DFT results

formula; symmetry; experiment; method; cell volume per atom [Å^3/atom]
InP; -; volume 25.41 Å³/atom (diffraction); DFT-LDA; 25
AlGaAs2; P3m1; -; PET-MAD-S 1.6 (machine-learned potential); 23
CsKAgBiI6; F-43m; -; GGA-PBEsol; 42
α-quartz GeO₂; -; volume 13.54 Å³/atom (298 K, diffraction); MACE-MPA-0 (machine-learned potential); 14
TaB₂; Cmmm, No. 65; TaB2 (P6/mmm): volume 8.98 Å³/atom (diffraction); GGA-PBEsol; 9
PdCo₂Si₆; P3̄m1, No. 164; -; DFT-LDA; 13
wolframite-type ScTaO₄; -; -; MACE-MPA-0 (machine-learned potential); 12
Ti4PdPt3Sn3Si; R3m; -; GGA-PBEsol; 19
In₂AuSb₃; Imm2, No. 44; -; PET-OMAD-S (machine-learned potential); 32
ordered Zn₀.₇₅Cd₀.₂₅S; P4̄3m, No. 215; -; GGA-PBEsol; 21
ScTiB₄; Immm, No. 71; -; GGA-PBE; 9
blue gold (AuIn₂); -; volume 22.91 Å³/atom (diffraction); PET-OMat-S (machine-learned potential); 24
ordered K₀.₅Na₀.₅NbO₃; R3, No. 146; -; GGA-PBE; 13
ordered Zn₀.₁₂₅Cd₀.₈₇₅Te; P3m1, No. 156; -; MACE-MPA-0 (machine-learned potential); 36
Sc2PdPtSb2; P-4m2; -; GGA-PBEsol; 21
TlLiIBr; R3m; -; r²SCAN; 31
La₂Zn₆PbSi₃; P6̄m2, No. 187; -; r²SCAN; 20
ordered Al₂As₀.₂₅P₀.₇₅Bi; R3m, No. 160; -; PET-MAD-S 1.6 (machine-learned potential); 26
FeAlGaF9; P3m1; -; GGA-PBE; 14
Ba2ZrPbO6; P4/mmm; -; GGA-PBEsol; 15
NaZn₂Ga₂; I4/mmm, No. 139; -; DFT-LDA; 18
BaSrNb2O6; P4/mmm; -; DFT-LDA; 13
ordered Ta₀.₄Nb₀.₆N; Amm2, No. 38; -; GGA-PBE; 11
Ge2SnN4; R3m; -; GGA-PBEsol; 11
NaAgClBr; R3m, No. 160; -; PET-OMat-S (machine-learned potential); 24
Rh; -; volume 13.75 Å³/atom (diffraction); GGA-PBEsol; 14
3R-CuRhO₂; -; volume 11.71 Å³/atom (diffraction); MACE-MPA-0+D3(BJ) (machine-learned potential); 12
ordered InSb₀.₂₅P₀.₇₅; P4̄3m, No. 215; -; r²SCAN; 28
TaNi₃; Pmmn, No. 59; volume 12.22 Å³/atom (diffraction); EAM (force field); 12
ordered In₀.₅Al₀.₂₅Ga₀.₂₅N; Pm, No. 6; -; GGA-PBE; 13
Zr₅TiO₆; P6̄, No. 174; -; MACE-MPA-0 (machine-learned potential); 13
ordered MoS₀.₅Se₁.₅; Pmn2₁, No. 31; -; r2SCAN+D3(BJ); 20